According to DFT-r2SCAN, CdZnAgTi (P4mm, #99) (on the lattice of TiAgZnIn) has a theoretical VBM–CBM gap of 0.00 eV.
At the DFT-r2SCAN level, ordered Ba₀.₂₅Sr₀.₇₅O (Pm3̄m, #221) (at 4 GPa) shows a theoretical VBM–CBM gap of 2.78 eV.
According to DFT-HSE06, WSi₂C₃ (Imm2, #44) (+1.5% uniaxial strain along [001], other dimensions held) has a theoretical VBM–CBM gap of 0.00 eV.
At the DFT-PBEsol level, BiNa₃S₄ (I4̄3m, #217) shows a theoretical VBM–CBM gap of 0.61 eV.
According to DFT-HSE06, NbLi₃S₃Te (R3m, #160) has a theoretical VBM–CBM gap of 3.08 eV.
At the DFT-PBEsol level, ZrHgCu₂Se₂Te₂ (Fmm2, #42) shows a theoretical VBM–CBM gap of 0.25 eV.
At the LAK level, ZnAuYLa (P4mm, #99) shows a theoretical VBM–CBM gap of 0.00 eV.
At the DFT-HSE06 level, RhKTe₂ (C2/m, #12) shows a theoretical VBM–CBM gap of 0.98 eV.
At the DFT-PBEsol level, MoN₂ (P6₃/mmc, #194) (+2.4% uniaxial strain along [1-100], other dimensions held) shows a theoretical VBM–CBM gap of 0.98 eV.
According to MS-PBEl, NiWTa (Ima2, #46) has a theoretical VBM–CBM gap of 0.00 eV.
At the HSEsol+SOC level, Ba2SrIn (P4mm) shows a theoretical VBM–CBM gap of 0.00 eV.
At the DFT-HSE06 level, Pb₃AlHf₈ (P422, #89) shows a theoretical VBM–CBM gap of 0.00 eV.
At the DFT-HSE06 level, ordered Hf₀.₅Zr₀.₅STe (P3̄m1, #164) (+1.5% biaxial strain in the (0001) plane, other dimensions held) shows a theoretical VBM–CBM gap of 0.00 eV.
According to DFT-HSE06, ordered LiIn₀.₅Ga₀.₅S₂ (I4̄, #82) has a theoretical VBM–CBM gap of 3.69 eV.
At the DFT-PBEsol level, CuInSSe (I212121) (-2.25% uniaxial strain along [001], other dimensions held) shows a theoretical VBM–CBM gap of 0.00 eV. As measured, unstrained CuInSSe (alloy, I-42d) has a band gap of 1.2 eV.
According to DFT-HSE06, CdAgCa₂ (Fm3̄m, #225) has a theoretical VBM–CBM gap of 0.00 eV.